Zn4Ge4TeSe3 (P3m1) by hybrid DFT (HSE06) (remark: doubtful: this method may have relaxed the cell to another structure than the given one) => calculated band gap 0.25 eV
Hf3GeO8 (P2) by DFT (r2SCAN) => calculated band gap 4.20 eV
B4CO4, (110) surface slab, about 12 Å thick (on the ordered crystal's own axes), with Se for the outermost O by hybrid DFT (HSE06) => calculated band gap 2.53 eV
Ba2Si (dibarium silicide) (No. 62), (001) facet, 14.9 Å film by WC (remark: doubtful: the gap is so narrow that the bands may be crossed or inverted) => calculated band gap 0.13 eV
CuAlSeTe (No. 24) by AM05 => calculated band gap 0.77 eV
NaCdPS4 (No. 82) by HSEsol => calculated band gap 3.93 eV
AgCuZn2 (I-4m2), (100) surface, 7.4 Å film by hybrid DFT (HSE06) => calculated band gap 0.00 eV
SnS (stannous sulfide) (No. 36), 2D sheet, 2 layers by hybrid DFT (HSE06) => calculated band gap 1.97 eV [measured: SnS (Pnma): optical gap = 1.81 eV (film, 2 layers, 0.8 nm, optical absorbance)]
Sc3BiN (R-3m) by DFT (r2SCAN) => calculated band gap 0.00 eV
CuP4 (No. 14), (010) facet, 9.7 Å film by hybrid DFT (HSE06) => calculated band gap 0.00 eV
CdZn2SSe2 (No. 119), (100) facet, 10.0 Å film by HISS => calculated band gap 2.90 eV
BaSrTi2Sn4O12 (No. 107) by DFT (r2SCAN) => calculated band gap 1.50 eV
RbNaLiAsCl6 (No. 146) by MS-B86bl => calculated band gap 3.96 eV
Ni2Co8Pt (C2/m) by HISS => calculated band gap 0.00 eV
HfTi2Si2 (No. 127), (101) facet, 7.5 Å film by hybrid DFT (HSE06) => calculated band gap 0.00 eV
Pb2SeO4F2 (No. 15), (110) facet, 8.7 Å film by DFT (r2SCAN) => calculated band gap 4.02 eV
SrS (strontium monosulfide), (001) surface slab, about 15 Å thick, with Zn for the outermost Sr by BLYP => calculated band gap 0.22 eV
CoPd5HfGe4 (No. 38) by hybrid DFT (HSE06) => calculated band gap 0.00 eV
PdAg2 (No. 139), (001) facet, 5.9 Å film by hybrid DFT (HSE06) => calculated band gap 0.00 eV
LaSb2 (lanthanum diantimonide) (No. 14) by hybrid DFT (HSE06) => calculated band gap 0.00 eV [measured: LaSb2 (Cmce): band gap = 0 eV (a metal, no gap)]
PbFCl-type BaFI, (100) facet, 4.6 Å film by hybrid DFT (HSE06) => calculated band gap 5.10 eV
KCrSeTe (R3m), (11-20) surface, 3.9 Å film by DFT (r2SCAN) => calculated band gap 0.00 eV
Al2Se5 (No. 12) by HSE06+D3 => calculated band gap 2.17 eV
Mg2CdSe2Te (No. 36), (100) facet, 6.5 Å film by HSEsol => calculated band gap 3.20 eV
IrCo4Ag3 (P3m1) by r2SCAN+rVV10 => calculated band gap 0.00 eV
LaIrIn2 (No. 63) by hybrid DFT (HSE06) => calculated band gap 0.00 eV
MgCd3SSe3 (Cm), (010) surface, 8.5 Å film by hybrid DFT (HSE06) => calculated band gap 2.79 eV
NbSn3S8 (No. 12), 2D sheet, 1 layer by HSE06+D3(BJ) => calculated band gap 0.00 eV
Co2NiAgAl4 (No. 65), (100) facet, 12.1 Å film by DFT-PBEsol => calculated band gap 0.00 eV
CaInClBr2 (No. 63) by r2SCAN+SOC => calculated band gap 3.52 eV
LaAuSTe (R-3m) by vdW-DF => calculated band gap 0.00 eV
In2HfCl2Br4 (No. 12), (110) facet, 11.7 Å film by hybrid DFT (HSE06) => calculated band gap 3.58 eV